formula & symmetry & case & functional & remark & result & experiment \\
\hline
triclinic C$_6$H$_{12}$N$_2$S$_4$ & P$\bar{1}$ & at 2 gigapascals & HISS & - & theoretical band gap 1.3 eV & - \\
Y2Ir2Co & Immm & at 10 GPa & PBEsol+DMFT & - & largest lasting moment of a d shell in the paramagnet 0.870 μB; largest instantaneous moment of a d shell 1.616 μB; mass enhancement of the quasiparticles 2.006 & - \\
tetragonal NbVO$_5$ & P4/nmm & uniaxially strained by -1% along [001] & evGW@r2SCAN & - & theoretical band gap 4.0 eV & - \\
Ti3PtS8 & R-3m & - & PET-OMat-S+D3(BJ) (machine-learned potential) & - & formation energy -1.1 eV per atom & - \\
AgGaP2Se6 & P-31c & - & mBJ & - & theoretical band gap 1.3 eV & AgGaP2Se6 (β, trigonal): band gap = 1.91 eV \\
trigonal TaNb$_2$MoCo$_8$ & P3m1 & at 10 gigapascals & DFT-r2SCAN & - & density of states within about 0.4 eV of the Fermi level 1.139 states/eV per atom; spin polarisation near the Fermi level -22.55 % & - \\
AlAu3O6 & P-1 & - & DFT-PBEsol & doubtful: it relaxed to a cell whose proportions differ from the given one's by over 8% & transverse speed of sound in a polycrystal 2.222 km/s; elastic Debye temperature 323.4 K & - \\
Ti2RuSi2 & P4/mbm & -2.4% uniaxial strain along [100] & PET-OMAD-S (machine-learned potential) & - & volume 14 Å³ per atom & - \\
Ni7Pt2 & P-62m & - & EAM (force field) & - & bulk modulus 182 GPa & - \\
AgInGa5 & P4/mmm & -1.2% biaxial strain in the (110) plane & DFT-HSE06 & - & density of states within about 0.2 eV of the Fermi level 0.255 states/eV per atom; energy relative to the unstrained cell -0.324 meV/atom; mean in-plane stress, positive in tension -0.203 GPa & - \\
tetragonal Pd$_5$PbAs & P4/mmm & - & OFR2 & - & density of states within about 0.2 eV of the Fermi level 0.459 states/eV per atom & - \\
trigonal CsCrSO$_6$ & P312 & - & DFT-PBEsol & doubtful: the gap is so narrow that the bands may be inverted & hole mass (harmonic mean over directions) 1.605 m_e & - \\
rhombohedral Pb$_3$Nb$_2$O$_8$ & R$\bar{3}$m & lattice parameters set to Ba$_3$Nb$_2$O$_8$ values & TASK & doubtful & hole mass (harmonic mean over directions) 2.655 m_e & - \\
trigonal Rb$_2$Sn$_2$PBi & P3m1 & - & SevenNet-l3i5 (machine-learned potential) & - & formation energy -0.3 eV per atom & - \\
RuIr4Si5 & Cmmm & on the lattice of RuCo4Si5 & vdW-DF2 & - & density of states within about 0.2 eV of the Fermi level 0.572 states/eV per atom & - \\
cubic FeMgIn$_3$ & Pm$\bar{3}$m & - & PET-OMat-S (machine-learned potential) & not the ground state & volume 25 Å³ per atom & - \\
orthorhombic Fe$_2$CoNi$_5$ & Pmmm & - & PET-OMat-S (machine-learned potential) & without LO-TO splitting & highest zone-center phonon frequency 279 cm⁻¹ & - \\
tetragonal CrPt$_9$Cu$_2$ & P4/mmm & - & DFT-PBEsol & - & formation energy -0.2 eV per atom & - \\
trigonal ZnMg$_2$S$_3$ & P3m1 & - & DFT-r2SCAN & - & formation energy -1.4 eV per atom & - \\
monoclinic CuPdTi$_2$ & Pm & - & DFT-PBEsol & - & density 7.637 g/cm³; mean distance to the nearest neighbour 2.661 Å; lattice constant a 2.702 Å; lattice constant b 4.479 Å; lattice constant c 4.775 Å; β of the conventional cell 90.77 ° & - \\
beta-FeSi$_2$ & - & at 4 gigapascals & DFT-r2SCAN & - & volume 12 Å³ per atom & FeSi2 (Cmce) at ambient pressure: volume = 12.54 Å³/atom (diffraction) \\
trigonal Zr$_4$S$_2$Se$_5$Te & P3m1 & - & rev-vdW-DF2 & - & theoretical band gap 0.0 eV & - \\
rhombohedral K$_2$FeRuO$_6$ & R3m & uniaxially strained by -0.5% along [0001] & SevenNet-l3i5 (machine-learned potential) & - & volume 15 Å³ per atom & - \\
tetragonal MnNiZn$_6$ & I4/mmm & at 6 gigapascals & DFT-r2SCAN & - & density of states within about 0.4 eV of the Fermi level 0.321 states/eV per atom; largest spin moment on one atom 3.236 μB & - \\
triclinic Li$_2$IrBr$_2$Cl$_4$ & P$\bar{1}$ & +1% equibiaxial strain in (001) & rev-vdW-DF2 & - & volume 22 Å³ per atom & - \\
L12 NbAl$_3$ & - & - & RPA@PBEsol & doubtful: it includes the strain energy of another functional's geometry & formation energy -0.3 eV per atom & NbAl3 (I4/mmm): formation enthalpy = -28.4 kcal/mol (298 K) \\
triclinic C$_{40}$H$_{42}$ & P$\bar{1}$ & at 1 gigapascals & PET-OMAD-S+D3(BJ) (machine-learned potential) & doubtful: it relaxed to a cell whose proportions differ from the given one's by over 8% & volume 8 Å³ per atom & C40H42 (P-1) at ambient pressure: volume = 9.01 Å³/atom (100 K, diffraction) \\
tetragonal Hf$_2$VRu & P4/mmm & - & WC & not the ground state & density of states within about 0.2 eV of the Fermi level 1.166 states/eV per atom; mean Fermi velocity 2.804 10⁵ m/s; spin polarisation near the Fermi level -21.80 %; largest spin moment on one atom 1.340 μB & - \\
tetragonal FeCo$_2$Cd & P4/mmm & - & PBEsol+DMFT & - & largest lasting moment of a d shell in the paramagnet 2.451 μB; largest instantaneous moment of a d shell 2.668 μB & - \\
rhombohedral Ba$_4$N$_2$BrI & R$\bar{3}$m & - & MACE-MPA-0 (machine-learned potential) & - & lowest optical phonon at the zone centre (negative if imaginary) 30.92 cm⁻¹ & - \\
Pt2CuAl & P2/m & -2% uniaxial strain along [001] & DFT-PBEsol & - & density of states within about 0.2 eV of the Fermi level 0.491 states/eV per atom; mean Fermi velocity 4.915 10⁵ m/s; energy relative to the unstrained cell 2.108 meV/atom; uniaxial stress, positive in tension -1.920 GPa & - \\
rhombohedral PtAu$_2$AgIn$_2$ & R3m & at 1.5 gigapascals & DFT-HSE06 & - & density of states within about 0.2 eV of the Fermi level 0.313 states/eV per atom & - \\